Simulation summary

Sc2CoIn8 in P4/mmm was studied in r²SCAN, where its computed bandgap equals 0.00 eV.
ScAl in Cmcm was studied in r²SCAN, where its computed bandgap equals 0.00 eV.
Within HSE, V5S9 in C2/m is found to have a computed bandgap of 0.00 eV.
Within r2SCAN+rVV10, NaTeO3F in P21/c is found to have a computed bandgap of 3.00 eV.
La32O31Se8S16F in Pmm2 (no spin) was studied in r²SCAN, where its computed bandgap equals 1.16 eV.
InAlP2 in Pmn21 was studied in HSE, where its computed bandgap equals 2.05 eV. Experimentally, In0.5Al0.5P (zincblende random alloy, F-43m) has a smallest direct gap of 2.6 eV (film, low-temperature optical absorption).
Within HSE, La4Gd12Al16O47 in Pm is found to have a computed bandgap of 2.94 eV.
ZnAl2As2Te in Pca21 was studied in HSE, where its computed bandgap equals 2.36 eV.